{"compound": "Pt3Sc4", "space_group": "R-3m", "method": "DFT-HSE06", "remark": "doubtful: it includes the strain energy of another functional's geometry", "formation energy [eV/atom]": -1.3}
{"compound": "AlGa3SbP3", "space_group": "Pm", "method": "DFT-PBEsol", "formation energy [eV/atom]": -0.3}
{"compound": "ZnMgTe2", "space_group": "I-42d", "method": "SCAN", "remark": "doubtful: it includes the strain energy of another functional's geometry", "formation energy [eV/atom]": -0.7}
{"compound": "TaTiK2O6", "space_group": "Fm-3m", "method": "DFT-r2SCAN", "formation energy [eV/atom]": -2.7}
{"compound": "NbW2C2Si", "space_group": "Cm", "method": "DFT-HSE06", "remark": "doubtful: it includes the strain energy of another functional's geometry", "formation energy [eV/atom]": 0.2}
{"compound": "MgCaSi", "space_group": "P4/nmm", "method": "DFT-PBEsol", "formation energy [eV/atom]": -0.4}
{"compound": "PtNi4Hf", "space_group": "F-43m", "method": "DFT-PBEsol", "formation energy [eV/atom]": -0.5}
{"compound": "Sr2H2BrI", "space_group": "P4mm", "method": "PBEsol+D3(BJ)", "formation energy [eV/atom]": -1.8}
{"compound": "CaSrNCl", "space_group": "R-3m", "method": "PET-OMAD-S+D3(BJ) (machine-learned potential)", "formation energy [eV/atom]": -1.7}
{"compound": "Ca2Sr2AsS2Cl", "space_group": "Imm2", "method": "r2SCAN+D3(BJ)-ATM", "remark": "doubtful: it includes the strain energy of another functional's geometry", "formation energy [eV/atom]": -2.2}
{"compound": "Al4Sb3As", "space_group": "P-43m", "method": "revTPSS", "formation energy [eV/atom]": -0.2}
{"compound": "SnCd2SiAs4", "space_group": "I-42m", "method": "DFT-HSE06", "formation energy [eV/atom]": -0.2}
{"compound": "Ag3TlBi2O6", "space_group": "C2/m", "method": "MACE-MPA-0 (machine-learned potential)", "formation energy [eV/atom]": -0.8}
{"compound": "t-NbLaO4", "method": "r2SCAN+rVV10", "formation energy [eV/atom]": -3.5}
{"compound": "Hf4AsPTe4", "space_group": "C2/m", "method": "RPA@r2SCAN", "formation energy [eV/atom]": -1.0}
{"compound": "CdNi6Ta", "space_group": "P4/mmm", "method": "DFT-HSE06", "remark": "doubtful: it includes the strain energy of another functional's geometry", "formation energy [eV/atom]": -0.1}
{"compound": "L12 Cu3Pd", "space_group": "Pm-3m", "method": "RPA@r2SCAN", "formation energy [eV/atom]": -0.1}
{"compound": "NbCo2Pt", "space_group": "Fm-3m", "method": "DFT-r2SCAN", "formation energy [eV/atom]": -0.2}
{"compound": "GaCuBa", "space_group": "P4/nmm", "method": "DFT-PBEsol", "formation energy [eV/atom]": -0.3}
{"compound": "ZrHfO4", "space_group": "I41/a", "method": "DFT-r2SCAN", "formation energy [eV/atom]": -3.8}
{"compound": "Hf2Zn2Sn", "space_group": "Cmmm", "method": "DFT-HSE06", "formation energy [eV/atom]": -0.3}
{"compound": "In4B2As3Sb3", "space_group": "P3m1", "method": "r2SCAN+SOC", "formation energy [eV/atom]": 0.2}
{"compound": "Ru2LaSb2", "space_group": "I4/mmm", "method": "PBEsol+SOC", "remark": "doubtful: it includes the strain energy of another functional's geometry", "formation energy [eV/atom]": -0.5}
{"compound": "MgSe2", "space_group": "C2/m", "method": "PET-OMat-S (machine-learned potential)", "formation energy [eV/atom]": -0.7}
{"compound": "VLi5O5", "space_group": "C2/m", "method": "DFT-PBEsol", "formation energy [eV/atom]": -2.2}
{"compound": "Sn2Pb2S3Te", "space_group": "Pmmm", "method": "MACE-MPA-0 (machine-learned potential)", "formation energy [eV/atom]": -0.4}
{"compound": "MgPt3", "space_group": "Cmmm", "method": "rev-vdW-DF2", "formation energy [eV/atom]": -0.5, "expt.": "MgPt3 (Pm-3m): formation enthalpy -178 kJ/mol (at 298 K, by solution calorimetry)"}
{"compound": "Pb2MgS3", "space_group": "Immm", "method": "DFT-HSE06", "remark": "doubtful: it includes the strain energy of another functional's geometry", "formation energy [eV/atom]": -0.8}
{"compound": "SrAgAuAl3", "space_group": "P63/mmc", "method": "DFT-r2SCAN", "formation energy [eV/atom]": -0.4}
{"compound": "Sn2Hf2Se5S3", "space_group": "Cm", "method": "r2SCAN+D3(BJ)", "formation energy [eV/atom]": -1.1}
{"compound": "IrLiRb2I5Br", "space_group": "Cm", "method": "DFT-PBEsol", "formation energy [eV/atom]": -1.1}
{"compound": "CuLuOS", "space_group": "Cmme", "method": "r2SCAN+D3(BJ)", "formation energy [eV/atom]": -2.2}